crystal & symmetry & case & functional & remark & result & experiment \\
\hline
Zn3MoO6 & R3 & +1% biaxial strain in the (0001) plane & r²SCAN & without LO-TO splitting & ω_max(Γ) 808 cm^-1 & - \\
NiAg₈ & I4/mmm & - & EAM (force field) & - & bulk modulus B_0 112 GPa & - \\
HfRu₂B₂ & I4/mmm & at 8 GPa & WC & - & computed E_g 0.0 eV & - \\
LaVO₄ & I4₁/a & - & DD-r²SCANH+SOC & - & computed E_g 5.5 eV & LaVO4 (P21/c): optical gap = 3.4 eV (roughly, from a Tauc plot that assumes an indirect gap, at room temperature, by diffuse reflectance, on a polycrystal) \\
GeSe & P3m1 & - & rVV10 & - & density ρ 4.645 g/cm^3; average nearest-neighbor distance 2.623 Å; cell parameter a 3.796 Å; lattice parameter c 4.343 Å; average Se-site bond length (3 nearest neighbors) 2.623 Å & GeSe (orthorhombic, Pnma): density = 5.56 g/cm³ \\
MnRh₂Al₃ & P4/mmm & -0.75% biaxial strain in the (001) plane & r²SCAN & without LO-TO splitting & ω_max(Γ) 395 cm^-1 & - \\
Mg₃BN₃ & P6₃/m & at 3 GPa & r²SCAN & - & cell parameter a 5.995 Å; lattice parameter c 4.425 Å; density ρ 3.032 g/cm^3; average nearest-neighbor distance 1.731 Å; shortest N nearest-neighbour distance 1.497 Å; maximum distance from N to its first-shell neighbors 1.497 Å & Mg3BN3 (tetragonal, high-pressure phase): density = 2.8 g/cm³ (calculated from lattice parameters) \\
TiSnS₂Se₂ & Pm & at 6 GPa & r²SCAN+D3(BJ) & - & DOS within ~0.2 eV of E_F 0.195 states/eV per atom & - \\